r²SCAN gives Ti₂In₅ (P4/mbm) a Fermi speed of 3.38 10⁵ m/s. r²SCAN predicts that YCuAs2 (P4/nmm) has a mass density of 6.70 g/cc, a decomposition energy (negative if stable) of -22 meV atom⁻¹, an energy of cohesion of 4.37 eV/atom and a N(E_F) of 0.21 per eV per atom. r²SCAN predicts that AlBC₂ (R3̄m) has a mean atomic volume of 8.8 A^3/atom. r²SCAN predicts that NbPt2 (Immm) has a theoretical electronic band gap of 0.00 eV. r²SCAN+rVV10 predicts that SrNb₂WSe₆ (P6̄2m) has a formation energy of -1.17 eV/atom. r²SCAN predicts that ThAsN (I4/mmm) (wavelength: 1064, thickness: 10) has a lowest principal plasma energy of 1.07 eV, a width of the transparency window above the lowest plasmon of 0.00 eV, a reflectance at 1064 nm of 70 %, a plasmonic FOM (−Re ε/Im ε) at 1064 nm of 3.50, a CIELAB lightness of 81 and an a* (CIE 1976 L*a*b*) of -6. r²SCAN predicts that Ca2TlIn3 (P3m1) has a solar-weighted absorptance of a planar surface of 39 %, a plasmonic FOM (−Re ε/Im ε) at 250 nm of 1.09, a reflectance at 250 nm of 58 % and a luminous transmittance in daylight (10 nm film) of 11 %. r²SCAN predicts that ScN₆ (P6₃/m) has a mean atomic volume of 14.6 A^3/atom. r²SCAN+rVV10 gives MoPo₂Te₂ (P6̄m2) a mass density of 8.62 g/cc, a decomposition energy (negative if stable) of 129 meV atom⁻¹, an energy of cohesion of 3.24 eV/atom and a N(E_F) of 0.52 per eV per atom. r²SCAN gives Li3Pd2Pt (P-3m1) a formation energy of -0.48 eV/atom. r²SCAN+rVV10 gives Sn₂SiSF₆ (P1) a mean atomic volume of 16.4 A^3/atom. a calculation of effective masses (r²SCAN on HSE06's structure, without spin-orbit coupling) predicts that K₂Cd₂O₃ (P2₁/c) has an average hole effective mass of 1.63 m_0, an electron DOS mass of 0.25 m_0, an electron effective mass in the lightest direction of 0.24 m_0, an effective electron mass m_n* in the direction of largest mass of 0.29 m_0, an energy separation to the next conduction band at the CBM of 4.03 eV and a DOS effective mass m_d* for holes of 2.11 m_0. r²SCAN+rVV10 predicts that CuAlI2Cl4 (I-42m) has a formation energy of -0.98 eV/atom. BEEF-vdW gives Ni₂Zn₂Al (I4/mmm) a mass density of 7.14 g/cc and a N(E_F) of 0.41 per eV per atom. r²SCAN+rVV10 predicts that Ba₃Pb₂Cl₁₀ (Pnma) has a mean atomic volume of 27.7 A^3/atom. HSE06 gives RbCuSe (Cmcm) a formation energy of -0.80 eV/atom. r²SCAN+rVV10 predicts that BaCa₃OCl₆ (P6₃mc) has a mass density of 3.15 g/cc and an energy of cohesion of 4.73 eV/atom. DD-RSH-CAM with spin-orbit coupling gives InSbO₃ (R3m) an offset of the lowest direct gap above the band gap calculated with DD-RSH-CAM of 0.55 eV. r²SCAN+rVV10 gives KBaBi (P6̄2m) a mean atomic volume of 42.0 A^3/atom. r²SCAN gives LaB2C2 (P4/mbm) a net magnetic moment μ of 0.00 Bohr magnetons per atom. a learned potential, quasi-harmonic to first order, on a structure that the potential relaxed and DFT didn't gives YAl₆SiP₈ (P3m1) a linear thermal expansion coefficient α_c at room temperature calculated with a machine learning interatomic potential of 3.4 ppm/K. r²SCAN predicts that Ag₂HgI₄ (P2₁) has a mass density of 5.69 g/cc, a decomposition energy (negative if stable) of 29 meV atom⁻¹ and an energy of cohesion of 1.91 eV/atom. Experiment gives Ag2HgI4 (I-4) a density of 5.93 g/cm³. HSE06 gives InCl₃ (P6₃/mcm) a theoretical electronic band gap of 4.65 eV. HSE06 predicts that ordered In₀.₂₅Ga₀.₇₅Se (Pm) has a theoretical smallest direct gap of 1.60 eV. HSE06 predicts that MgGa₂O₄ (R3̄m) has a mean atomic volume of 11.5 A^3/atom. r²SCAN predicts that SrSiN₂ (P2₁/c) (remark: without LO-TO splitting) has a highest-frequency Γ mode without LO–TO splitting of 1087 cm⁻¹. r²SCAN+rVV10 gives Li₂AlCl₅ (P2₁) a theoretical smallest direct gap of 5.96 eV. r²SCAN predicts that SmBiV₂O₈ (I4₁32) has a formation energy of -2.58 eV/atom. r²SCAN gives Ni2P3S (P-1) a formation energy of -0.41 eV/atom. r²SCAN, from the optical spectrum gives ScNi₄Au (F4̄3m) a plasma frequency of the Drude term of 3.35 eV. r²SCAN+rVV10 predicts that Li₅CuAs₂ (Pmmn) has a mass density of 3.40 g/cc, an energy of cohesion of 2.98 eV/atom and a N(E_F) of 0.009 per eV per atom. r²SCAN gives CrB-type NiB a formation energy of -0.24 eV/atom. Experimentally, it has a formation enthalpy of -46 kJ/mol, or -0.2384 eV/atom (quoted from thermochemical reference data).